[rVV10] LuIBr [P21/m]: volume per atom = 31.4 Å³/atom
[r²SCAN+rVV10] SnTe2 [P21/c]: calculated band-gap energy = 0.62 eV
[DFT (r2SCAN)] Rb2InGaAs2O [Cm], at 2 GPa: volume per atom = 24.7 Å³/atom
[hybrid DFT (HSE06)] KCO2H [Cmcm]: calculated band-gap energy = 6.20 eV
[PET-MAD-S 1.6 (machine-learned potential)] CsMgBiBr6 [P-31c]: B0 = 16 GPa
[GW (G0W0 from HSE06)] C6H10O6 [C2], external pressure of 6 GPa: calculated band-gap energy = 7.85 eV
[MACE-MPA-0 (machine-learned potential)] Sr2MgBN3 [P4/mmm]: B0 = 82 GPa
[rVV10] C10H18Br2N4Se2Sn [P-1]: ΔHf = -0.18 eV per atom
[PET-OMat-S (machine-learned potential)] CoCu2Al4 [C2/m]: volume per atom = 13.6 Å³/atom
[RS-DDH] C6H6BrN [P21/m]: calculated band-gap energy = 6.26 eV
[SevenNet-l3i5 (machine-learned potential)] C14H12N2S4 [P-1] (remark: doubtful: it includes the strain energy of another functional's geometry): ΔHf = -0.02 eV per atom
[HISS] Ti3Pd2PtIn3 [P-62m]: magnetization M = 0.39 μB/atom
[DFT (r2SCAN)] ScV2 [P6/mmm], +3% biaxial strain in the (0001) plane: volume per atom = 17.0 Å³/atom
[MACE-MPA-0 (machine-learned potential)] TaCu2 [Fd-3m], under biaxial strain of +0.8% in the (110) plane: volume per atom = 13.8 Å³/atom
[DFT (PBEsol)] Ta2Cr3Fe [R-3m]: density of states N(E) averaged over approximately EF ± 0.2 eV = 1.345 states/eV per atom, spin polarization near EF = 19.44 %, maximum local spin moment = 1.032 Bohr magnetons
[MACE-MPA-0 (machine-learned potential)] V2Fe3Pt3 [Pmmm] (remark: without LO-TO splitting): highest-frequency Γ mode without LO–TO splitting = 221 1/cm
[SG4] Ba3ZnS4 [R-3c]: volume per atom = 27.9 Å³/atom
[PET-MAD-S 1.6+D3(BJ) (machine-learned potential)] RuO4 [C2/c], external pressure of 1.5 GPa: volume per atom = 14.0 Å³/atom
[DFT (r2SCAN)] BaNiO2 [Cmcm], (100) biaxial strain, ε∥ = +2.4%, ε⊥ = 0 (remark: doubtful): hole effective mass (harmonic mean over directions) = 1.528 m_0
[hybrid DFT (HSE06)] anticotunnite Mg2Si, ε_[001] = +0.8%, uniaxial: calculated band-gap energy = 0.00 eV; vs experiment: unstrained Mg2Si (Fm-3m): band gap 0.77 eV (extrapolated to 0 K)
[DFT (PBEsol)] GeSi3 [P-4m2]: Debye temperature derived from elastic moduli = 520.5 K
[hybrid DFT (HSE06)] Ti2TaC [P63/mmc], external pressure of 5 GPa: calculated band-gap energy = 0.00 eV
[DFT (PBEsol)] NaSn2As2 [R-3m], ε_[1-100] = -0.75%, uniaxial: volume per atom = 25.4 Å³/atom; vs experiment: unstrained NaSn2As2 (R-3m): volume 25.55 Å³/atom (diffraction)
[PBEsol+DMFT] Fe2Pt2PdNi2 [C2/m]: highest long-lived on-site d-electron moment in the paramagnetic (PM) phase = 2.563 Bohr magnetons, largest equal-time local magnetic moment of any d shell = 2.798 Bohr magnetons